Simulation summary

- AlTi2N (space group P63/mmc), Ga_Al, 1 of 8 replaced: r2SCAN meta-GGA substitutional energy -0.1 eV
- CaSr2O3 (space group P-3m1): r2SCAN+D4 average volume per atom 16 Å3/atom
- (11-20)-oriented Ga3InP3As surface (space group R3m), 9.9-Å-thick slab: r2SCAN+D4 surface formation energy 0.8 J m-2
- Cd2ZnSeTe2 (space group I-4m2), (100) surface, 6.6 Å film: TASK electron affinity (EA) 2.9 eV
- AlBi2ScO6 (space group P21/c): r2SCAN meta-GGA hole eff. mass (directional harmonic avg.) 1.216 m_e, modulus of rigidity (Hill average) 78.57 GPa, E_VRH 206.0 GPa, Voigt-Reuss-Hill Poisson ratio ν_VRH 0.311, longitudinal wave speed cL in a polycrystal 5.926 km/s
- Hf2ZrTiSe8 (space group P2): HSE06+D3 average volume per atom 25 Å3/atom
- Sr2PtNi3Sb4 (space group P-4m2), neutral Ni vacancy (4-fold site), 30-atom cell, from the pure elements: PET-OMat-S (machine-learned potential) formation energy -0.1 eV
- PbNiF6 (space group R-3), Bi_Pb, 1 of 4 replaced: PBEsol+DMFT largest paramagnetic-state d-shell local moment at long times 1.904 μ_B, maximum equal-time d-shell moment 1.930 μ_B
- BaTeSe2 (space group P4mm), Y_Ba, 1 of 8 replaced: r2SCAN+SOC (remark: doubtful: the average over energy may be far from the value at the Fermi level itself, and can even change the other way) density of states N(E) averaged over approximately EF ± 0.4 eV 0.207 states/eV per atom
- (010)-oriented lithium orthotantalate surface (space group C2/m), 7.6-Å-thick slab: HISS+SOC calculated energy gap 4.3 eV [measured: bulk Li3TaO4 (alloy, Fm-3m): band gap 4.65 eV]
- Mo4SSe3Te4 (space group P1), v_Te^{0} (site 4 of 4), calculated in a cell of 24 atoms: rVV10 (remark: doubtful: it relaxed to a cell whose proportions differ from the given one's by over 8%) calculated max. energy gap near EF 0.209 eV, calculated HOMO-LUMO energy gap ΔEHL 0.209 eV
- Ni2Pd3CoFe6 (space group P4mm), Cu_Pd (site 3 of 3), 16.7% Cu substitution: DFT (PBEsol) density of states N(E) averaged over approximately EF ± 0.4 eV 0.874 states/eV per atom, spin polarization P close to the Fermi level -49.38 %, net spin magnetic moment per cell 40.02 μ_B, maximum local spin moment 2.824 μ_B
- (101)-oriented Sn2Co2Ca surface (space group I4/mmm), 3.9-Å-thick slab: DFT (PBEsol) surface formation energy 1.2 J m-2
- BeBaPH (space group P3m1): HSE06 hybrid DFT modulus of rigidity (Hill average) 46.94 GPa, E_VRH 112.5 GPa, elastic stiffness c11 128.2 GPa, elastic stiffness c12 27.44 GPa, elastic stiffness c13 33.93 GPa, elastic stiffness c33 113.0 GPa
- ZrHf2S4Se2 (space group P3m1), As_Se (next to 3 Hf), 1 of 8 replaced: r2SCAN+D3(BJ) lattice parameter a 3.668 Å
- MgCd3Se4 (space group P-43m), Bi substituting for Se, 1 in 16: r2SCAN meta-GGA substitutional energy 3.2 eV
- (001)-oriented VTi2C2 surface (space group C2/m), 11.0-Å-thick slab: HSE06 hybrid DFT density of states N(E) averaged over approximately EF ± 0.2 eV 0.447 states/eV per atom
- PdIn15Sb16 (space group I-43m): DFT (PBEsol) (remark: doubtful) maximum local spin moment 0.010 μ_B
- (110)-oriented BiFeO4 surface (space group I41md), 9.7-Å-thick slab: DFT (PBEsol) maximum local spin moment 2.509 μ_B
- Cu5Ni2Pt (space group I4/mmm): DFT (PBEsol) lattice parameter a 3.609 Å, length of lattice vector c 14.21 Å, density 11.30 g/cm3, average nearest-neighbour interatomic distance 2.488 Å, minimum distance between any two atoms 2.466 Å
- cadmoselite (cadmium selenide), Sn_Se, 1 of 18 replaced: DFT-LDA (remark: doubtful: it includes the strain energy of another functional's geometry) substitutional energy 3.3 eV
- (010)-oriented Hg3CdMgTe5 surface (space group Imm2), 4.6-Å-thick slab: DFT (PBEsol) surface formation energy 0.2 J m-2
- Mg3CdPt6Si2 (space group R3m): r2SCAN meta-GGA formation energy per atom -0.8 eV atom⁻¹
- GaRbSbH (space group P3m1), Rb_i^{0}, 36-atom cell, chemical potentials of the pure elements: DFT (PBEsol) (remark: doubtful: the k-mesh, or the interpolation on it, may be too coarse) formation energy 1.9 eV